Computed values

## ordered Mg$_{0.2}$Cd$_{0.8}$Te$_{0.4}$Se$_{0.6}$ in #1
AM05 results
calculated E$_g$^dir: 0.929 eV

## Al1 Ga2 Ge1 in #123
WC results
N(E) within ~0.2 eV of E$_F$: 0.386 states/eV per atom

## Ca1 Cu2 S1 Se1 in #12
PBEsol+U results
remark: doubtful: it includes the strain energy of another functional's geometry
mixing energy relative to CaCu$_2$S$_2$ and CaCu$_2$Se$_2$ in the P$\bar{3}$m1 structure: 4.959 meV/atom

## ordered AlAs$_{0.2}$Sb$_{0.8}$ in #160, pressurized to 3 GPa
PET-MAD-S 1.6 (machine-learned potential) results
remark: without LO-TO splitting
highest phonon wavenumber at q = 0 (without LO–TO splitting): 372 1/cm

## Mg1 Nb2 Rh3 in #123
PBEsol results
remark: without LO-TO splitting
highest phonon wavenumber at q = 0 (without LO–TO splitting): 297 1/cm

## CoGa2Se4 in I-42m, on the lattice of MnGa2Se4
LDA results
max. atomic spin moment m$_s$: 1.941 μ_B

## Mo1 N3 V2 in #155, same cell size and shape as Ta$_2$MoN$_3$
r2SCAN results
remark: without LO-TO splitting
highest phonon wavenumber at q = 0 (without LO–TO splitting): 492 1/cm

## CaYB4 in P6/mmm
rev-vdW-DF2 results
heat of formation: -0.41 eV/atom

## Ge2 O6 Zr1 in #162, +6.75% [11$\bar{2}$0]/[0001] shear strain
HSE06 results
calculated band gap: 5.10 eV

## Li3TaO4 in C2/m, -1% biaxial strain in the (001) plane
r2SCAN results
calculated E$_g$^dir: 3.023 eV
experiment: unstrained Li3TaO4 (alloy, Fm-3m): smallest direct gap 4.95 eV (diffuse reflectance)

## B1 Cl1 Mg2 N2 in #15
PBEsol results
atomic volume: 14.8 Å³/atom
experiment: B1 Cl1 Mg2 N2 (Pbca): volume 14.26 Å³/atom (diffraction)

## Ti2CoIn in F-43m
PBEsol results
N(E) within ~0.2 eV of E$_F$: 0.840 states/eV per atom
⟨v$_F$⟩: 1.451 10⁵ m/s
near-E$_F$ spin polarization: 98.47 %
max. atomic spin moment m$_s$: 1.098 μ_B

## Ti3Zn in Pm-3n
PBEsol+DMFT results
calculated band gap: 0.00 eV

## Cl2 F1 Lu1 in #15
HSE06+BSE results
remark: doubtful
E$_B$ of the lowest-lying direct exciton: 0.740 eV
refractive index at 589 nm including excitonic effects: 1.998

## Br3 Cl1 Ge1 Na2 in #38
LDA results
remark: doubtful: the cell and its end members may not have kept one structure
mixing energy relative to Na$_2$GeBr$_4$ and Na$_2$GeCl$_4$ in the Cmmm structure: 7.289 meV/atom

## Cu1 Pd2 Zn1 in #225, +0.8% equibiaxial strain in (110)
HSE03 results
remark: without LO-TO splitting
highest phonon wavenumber at q = 0 (without LO–TO splitting): 206 1/cm

## Mg4Se3Te in Cm, -0.5% uniaxial strain along [010]
PET-OMAD-S (machine-learned potential) results
atomic volume: 27.8 Å³/atom

## Ag1 Cl3 Mg1 in #162, +2.4% equibiaxial strain in (11$\bar{2}$0)
PBEsol results
lowest optical phonon frequency at Γ (imaginary shown as negative): 37.12 1/cm
average ε$_∞$: 3.450
n$_{avg}$ (long-wavelength limit, mean over directions): 1.857

## Mg4BiPN6 in Cm
PBEsol results
remark: without LO-TO splitting
highest phonon wavenumber at q = 0 (without LO–TO splitting): 906 1/cm

## Ir3 Mg1 Nb2 in #123
PBEsol results
single-crystal elastic constant C33: 281.7 GPa
single-crystal elastic constant C44: 121.9 GPa
Voigt-Reuss-Hill Poisson ratio ν$_{VRH}$: 0.309
aggregate compressional wave velocity V$_P$: 4.827 km/s
polycrystalline transverse sound velocity: 2.539 km/s
Debye characteristic temperature from elastic data: 339.7 K

## MgPb2S2Se in I4/mmm
PBEsol+D3 results
calculated band gap: 0.87 eV

## Cr1 Nb1 O6 Sr2 in #12, under uniaxial strain of +1% in the [010] direction
BEEF-vdW results
remark: not the ground state
max. atomic spin moment m$_s$: 2.676 μ_B

## IST in #71, same cell size and shape as Sc$_3$SbTe$_2$
OFR2 results
calculated band gap: 0.00 eV

## Ca1 F6 In1 V1 in #149, under uniaxial strain of -2.25% in the [0001] direction
WC results
remark: doubtful: the run may have ended in a false, metastable or unconverged electronic or spin state
calculated band gap: 0.00 eV